First-principles data

Formula  Symmetry  Case  Method  Result  measured
OPSc₂  R3̄m, No. 166  -  r²SCAN  unit-cell parameter a 3.464 angstrom; cell length c 16.93 angstrom; density 3.878 g/cm^3; mean distance to the closest neighbouring atom 2.405 angstrom  -
As₄Ga₃In₂Sb  R3m, No. 160  (0001) in-plane biaxial strain of +2%  r²SCAN  unit-cell parameter a 4.276 angstrom; cell length c 51.31 angstrom; density 5.274 g/cm^3; mean distance to the closest neighbouring atom 2.553 angstrom; smallest first-neighbour distance of antimony 2.655 angstrom; distance from antimony to the furthest atom in its first coordination sphere 2.741 angstrom  -
YAlF6  Fm-3m  -  r²SCAN  unit-cell parameter a 7.950 angstrom; density 3.039 g/cm^3; mean distance to the closest neighbouring atom 1.850 angstrom  -
Cl₂HK₃  P3̄m1, No. 164  +0.75% [112̄0] uniaxial strain  r²SCAN  unit-cell parameter a 4.321 angstrom; cell length c 10.60 angstrom; density 1.824 g/cm^3; mean distance to the closest neighbouring atom 3.027 angstrom; smallest first-neighbour distance of chlorine 3.117 angstrom; distance from chlorine to the furthest atom in its first coordination sphere 3.121 angstrom  -
Li₂N₂Ti  P3̄m1, No. 164  -  r²SCAN  unit-cell parameter a 3.065 angstrom; cell length c 5.372 angstrom; density 3.411 g/cm^3; mean distance to the closest neighbouring atom 1.991 angstrom; smallest first-neighbour distance of titanium 2.104 angstrom; distance from titanium to the furthest atom in its first coordination sphere 2.104 angstrom  -
CdMgSe₂  R3m, No. 160  -  HSE  unit-cell parameter a 4.279 angstrom; cell length c 20.91 angstrom; density 4.428 g/cm^3; mean distance to the closest neighbouring atom 2.596 angstrom; smallest first-neighbour distance of cadmium 2.647 angstrom; distance from cadmium to the furthest atom in its first coordination sphere 2.660 angstrom  -
manganese diantimonide  Pnnm, No. 58  -  GGA-PBEsol  unit-cell parameter a 5.875 angstrom; length of lattice vector b 6.553 angstrom; cell length c 3.127 angstrom; density 8.233 g/cm^3; mean distance to the closest neighbouring atom 2.568 angstrom  a = 6.023, b = 6.889, c = 3.324 Å (single crystal, 295 K, single-crystal X-ray diffraction, on the paper's own axes)
B2BrI5  Pm  at 6 GPa  HSE06+D3  unit-cell parameter a 6.338 angstrom; length of lattice vector b 6.327 angstrom; cell length c 6.364 angstrom; density 5.514 g/cm^3; mean distance to the closest neighbouring atom 2.034 angstrom; smallest first-neighbour distance of bromine 1.885 angstrom  -